First-principles data

- NaAgTe (space group Pnma): r2SCAN meta-GGA r2SCAN electronic dielectric constant 7.82
- cubic double perovskite lead lutetium tantalate: r2SCAN meta-GGA r2SCAN electronic dielectric constant 6.09
- Fr3AlCl6 (space group P42/m): r2SCAN meta-GGA r2SCAN electronic dielectric constant 2.83
- scandium iodide (space group R-3): r2SCAN meta-GGA r2SCAN electronic dielectric constant 4.78
- lithium lutetium silicate (space group I-4): r2SCAN meta-GGA r2SCAN electronic dielectric constant 3.33
- aluminium phosphate (space group P63): r2SCAN meta-GGA r2SCAN electronic dielectric constant 1.84; vs experiment: AlPO4 (P3221): electronic permittivity 2.35 (along c, optical value quoted from Weber's handbook)
- Cs2Si2S5 (space group I-42m): r2SCAN meta-GGA r2SCAN electronic dielectric constant 3.46
- AgAuS (space group Cmcm): r2SCAN meta-GGA r2SCAN electronic dielectric constant 9.33
- wurtzite-derived Zn2PN3: r2SCAN meta-GGA r2SCAN electronic dielectric constant 5.03
- Cs2SbBrCl4 (space group Cm): r2SCAN meta-GGA r2SCAN electronic dielectric constant 2.97
- RbLa2I5 (space group I4/mcm): r2SCAN meta-GGA r2SCAN electronic dielectric constant 10.38
- RbK3O2 (space group P42/mcm): r2SCAN meta-GGA r2SCAN electronic dielectric constant 3.02
- RbMg8Se8Br (space group Amm2): r2SCAN meta-GGA r2SCAN electronic dielectric constant 3.99
- RhNbO4 (space group Imma): r2SCAN meta-GGA r2SCAN electronic dielectric constant 8.99
- lithium metaborate (space group Pna21): r2SCAN meta-GGA r2SCAN electronic dielectric constant 2.80
- Zr3N2Se2Br2 (space group P-3m1): r2SCAN meta-GGA r2SCAN electronic dielectric constant 7.77
- KHSiO3 (space group Cmce): r2SCAN meta-GGA r2SCAN electronic dielectric constant 2.38
- Cu2MoSe4 (space group P-42m): r2SCAN meta-GGA r2SCAN electronic dielectric constant 7.40
- Mg3SbBr3 (space group Pm-3m): r2SCAN meta-GGA r2SCAN electronic dielectric constant 5.17
- MgBe2P2 (space group P-3m1): r2SCAN meta-GGA r2SCAN electronic dielectric constant 8.63
- LiAg3Bi2O6 (space group P6322): r2SCAN meta-GGA r2SCAN electronic dielectric constant 6.60
- NaLi2AlF6 (space group Pna21): r2SCAN meta-GGA r2SCAN electronic dielectric constant 1.87
- HgRe2O8 (space group P-3): r2SCAN meta-GGA r2SCAN electronic dielectric constant 3.23
- AgBr (space group P42/mmc): r2SCAN meta-GGA r2SCAN electronic dielectric constant 3.97; vs experiment: AgBr (Fm-3m): electronic permittivity 4.68 (low temperature)
- CsLuBiF7 (space group Cmcm): r2SCAN meta-GGA r2SCAN electronic dielectric constant 2.43
- KB3O5 (space group Cc): r2SCAN meta-GGA r2SCAN electronic dielectric constant 2.14
- NaCdOF (space group P4/nmm): r2SCAN meta-GGA r2SCAN electronic dielectric constant 3.48
- lithium aluminum oxide (space group P63mc): r2SCAN meta-GGA r2SCAN electronic dielectric constant 2.90
- NaSi2BO6 (space group C2): r2SCAN meta-GGA r2SCAN electronic dielectric constant 2.38
- Cs2P4O11 (space group P1): r2SCAN meta-GGA r2SCAN electronic dielectric constant 2.23
- CsAuI2Cl (space group I4/mmm): r2SCAN meta-GGA r2SCAN electronic dielectric constant 9.30
- Cu2N2ICl (space group Pmn21): r2SCAN meta-GGA r2SCAN electronic dielectric constant 4.02